Task: estimate the r2SCAN+D3(BJ) result for tetradymite-type Sb2SeTe2 ((11-20) in-plane biaxial strain of -3%).
Answer: energy relative to the unstrained cell 13.48 meV/atom and mean in-plane stress, positive in tension -2.492 GPa

Q: What does rMS-RPBEl give for Ti4NbCo5 (space group P4/mmm) (external pressure of 8 GPa) (remark: doubtful)?
A: The net moment is 0.36 μB/atom.

Q: What does HSE06+D3(BJ) give for C16H4Cl4N4 (space group P-1) (+0.5% biaxial strain in the (001) plane) (remark: doubtful)?
A: The hole mass (harmonic mean over directions) is 1.380 m_e.

Task: estimate the PBEsol result for La4ScSbSe2 (space group P2/m).
Answer: density of states within about 0.2 eV of the Fermi level 1.165 states/eV per atom, shear modulus (Hill average) 20.91 GPa, Young's modulus (Hill average) 55.44 GPa, Poisson's ratio (Hill average) 0.326, longitudinal speed of sound in a polycrystal 3.620 km/s and transverse speed of sound in a polycrystal 1.841 km/s

Task: estimate the HSE06+D3(BJ) result for C6H9FO4 (space group P2_12_12_1) (external pressure of 4 GPa) (remark: doubtful: the cell isn't fully relaxed).
Answer: volume 7.4 Å³/atom
Experimentally, C6H9FO4 (P212121) at ambient pressure has a volume of 8.98 Å³/atom (150 K, diffraction).

Task: estimate the MACE-MPA-0 (machine-learned potential) result for NiVSb2 (space group P63/mmc).
Answer: shear modulus (Hill average) 38.59 GPa, Young's modulus (Hill average) 101.2 GPa, elastic constant C11 117.5 GPa, elastic constant C12 63.31 GPa, elastic constant C13 75.44 GPa and elastic constant C33 151.0 GPa

Task: estimate the PBEsol result for CdInBiTe (space group R3m).
Answer: energy of formation -0.14 eV/atom

Task: estimate the PBEsol result for Hf2Ti2In (space group Pmmm).
Answer: volume 19.5 Å³/atom

Task: estimate the HSE06 result for Ag2CdGeSSe3 (space group Cm).
Answer: theoretical smallest direct gap 1.060 eV

Task: estimate the r2SCAN+D3(BJ) result for SO3 (space group P-42_1c).
Answer: volume 13.0 Å³/atom
In experiments on SO3 (Pna21), the volume is 14.34 Å³/atom (diffraction).

Q: What does OFR2 give for TaZn7 (space group Fm-3m) (-1.5% uniaxial strain along [111])?
A: The density of states within about 0.2 eV of the Fermi level is 0.270 states/eV per atom and the uniaxial stress, positive in tension is -2.350 GPa.

Q: What does r2SCAN give for Sc3Se2S2 (space group C2/m) (+2% strain applied along the [010] axis)?
A: The lattice constant a is 13.88 Å, the lattice constant b is 3.872 Å, the lattice constant c is 6.545 Å, the density is 3.755 g/cm³, the mean distance to the nearest neighbour is 2.614 Å and the shortest distance from Sc to its first shell of neighbours is 2.562 Å.

Q: What does HSE06 give for Cs2PdF3Br (space group Amm2) ((001) in-plane biaxial strain of -2.25%)?
A: The lattice constant a is 4.075 Å, the lattice constant b is 10.46 Å, the lattice constant c is 8.810 Å, the density is 4.501 g/cm³, the mean distance to the nearest neighbour is 2.343 Å and the shortest distance from Pd to its first shell of neighbours is 1.968 Å.

Q: What does HSE06+D3 give for RuO4 (space group I-42m)?
A: The theoretical band gap is 3.79 eV.

Task: estimate the r2SCAN result for InBO3 (space group R-3c) (at the lattice parameters of FeBO3).
Answer: theoretical smallest direct gap 5.798 eV

Task: estimate the v2-sregTM result for Ir3Se2Te4 (space group C2/m).
Answer: theoretical band gap 0.00 eV